Benchmark for Zr6FeSn2 (P-62m)

### Lattice constant a
| source | value | notes |
|---|---|---|
| DFT (r2SCAN) | 8.015 Å | calculated |
| expt. | 7.994 Å | polycrystal, powder X-ray diffraction |

### Lattice constant c
| source | value | notes |
|---|---|---|
| DFT (r2SCAN) | 3.464 Å | calculated |
| expt. | 3.465 Å | polycrystal, powder X-ray diffraction |